Simulation summary

DD-r2SCANH with spin-orbit coupling predicts that KVO2(TeO3) in Pna21, No. 33 has a computed band gap Eg of 4.52 eV.

r²SCAN predicts that the (010) facet of CaAcAgSi2 in Cmcm, No. 63 has a surface energy per unit area of 0.57 J/m^2.

r²SCAN gives the (211) facet of β-Be a surface energy per unit area of 1.55 J/m^2. When Be (hcp, P63/mmc) is measured, the mean surface energy is 1 J/m².

r²SCAN predicts that K3MoO4(OH) in Cc, No. 9 has an EST (hole) of 1.05 eV and a self-trapped hole level depth of 2.22 eV.

r2SCAN+rVV10 predicts that CsLuTe2 in P-3m1, No. 164 has a V/N of 37.7 Å3/atom.

r²SCAN gives NpO3 in C2/m, No. 12 a V/N of 13.5 Å3/atom.

a learned potential, which relaxed it where DFT didn't predicts that La2B2CN in P21/m, No. 11 has a MLIP-relaxed volume of 15.54 Å3/atom, a MLIP formation energy of the MLIP-relaxed structure of -0.755 eV per atom and a ΔE_hull from MLFF-only structural relaxation of 86 meV atom⁻¹.

HSE06, with the vacuum from r2SCAN+rVV10 gives the (110) surface of ZnAl2Te4 in I-4 a HSE06 ionization potential of 6.16 eV and an electron affinity χ calculated with HSE06 of 3.87 eV.

PBE gives the (001) facet of Ba2Ir3PtSn4 in P4/nmm, No. 129 a surface energy per unit area of 0.79 J/m^2.

r²SCAN predicts that ZrNi2Si2 in I4/mmm has a heat of formation of -0.84 eV per atom.

r2SCAN+rVV10 predicts that Cs2NaAlCl6 in Fm-3m, No. 225 has a V/N of 26.3 Å3/atom.

r²SCAN predicts that tetragonal ZrOS has a magnetic moment per atom of 0.00 μ_B/atom.

HSE06 predicts that LaAlH6 in R-3m, No. 166 has a computed band gap Eg of 3.36 eV.

r²SCAN predicts that Na2MgBeH6 in Fm-3m, No. 225 has a heat of formation of -0.18 eV per atom.

r²SCAN predicts that the (001) facet of Ba2PtAg in Amm2, No. 38 has a surface energy per unit area of 0.33 J/m^2.

r²SCAN gives B2 ScCu in Pm-3m, No. 221 a computed band gap Eg of 0.00 eV. Measurements on it find a band gap of 0 eV (CsCl type, a metal, no gap).

VASP (r2SCAN) predicts that Si with 1×10¹⁵ cm⁻³ Al at +0.4% strain (remark: the next with an even envelope) has an energy separation to the next level of 29.5 meV.

r²SCAN predicts that LuYTi4Si2 in Amm2, No. 38 has a heat of formation of -0.53 eV per atom.

r2SCAN+rVV10 predicts that TlCoS2 in R-3m, No. 166 has a heat of formation of -0.43 eV per atom.

r²SCAN predicts that Rh3In3Sn4 in Im-3m, No. 229 has a mass density of 9.00 g/cm3, an energy relative to competing phases of -51 meV atom⁻¹, an energy of cohesion of 4.11 eV per atom and a DOS at the Fermi level of 0.26 per eV per atom.

optB86b-vdW gives Rb4In2O3 in C2/m, No. 12 a heat of formation of -1.21 eV per atom.

Our DFT code (PBEsol) predicts that Al2O3: α-Al2O3 with 1 Cl and 1 N added, and 3 O removed, structure d8ab6c has an E_rel (start = 0) of 0.15 eV.

r2SCAN+rVV10 gives RaCu in R-3m, No. 166 a sliding barrier ΔE_slide of 0.81 meV Å⁻² and a sliding barrier ΔE_slide (larger value if there are two inequivalent gaps) of 0.81 meV Å⁻².

r2SCAN+rVV10 predicts that the (001) facet of GeS2 in P42/nmc, No. 137 has an ionisation energy I at the semilocal level of 5.96 eV and an E_vac − E_CBM (semilocal DFT) of 4.45 eV.

r²SCAN gives DyPtGe2 in Immm, No. 71 a V/N of 19.2 Å3/atom. When it is measured, the volume is 19.14 Å³/atom (diffraction).

r2SCAN+rVV10 gives SrMo2N3 in Cmmm a V/N of 13.7 Å3/atom.

Our DFT code (PBEsol) predicts that HfO2: monoclinic HfO2 with 2 F and 1 N added, and 2 O removed, in charge state −1, structure 41f65e has an E_rel (start = 0) of -0.98 eV.

r²SCAN predicts that the (010) facet of Zr3Ni in Cmcm, No. 63 (NSP calculation) has a workfunction of 3.97 eV.

r2SCAN+U, at the ground state's structure predicts that K4NaAlO4 in I222 has a Eu²⁺ 5d level depth below the CBM (est.) of 0.96 eV.

r²SCAN predicts that RhPt4SnP in P4/mmm, No. 123 has a V/N of 15.6 Å3/atom.

PBE gives the (100) facet of CaBe2Ge2-type LaNi2As2 (NSP calculation) a surface energy per unit area of 0.94 J/m^2.

DD-r2SCANH predicts that ScSiS3 in R-3, No. 148 has a computed band gap Eg of 2.49 eV.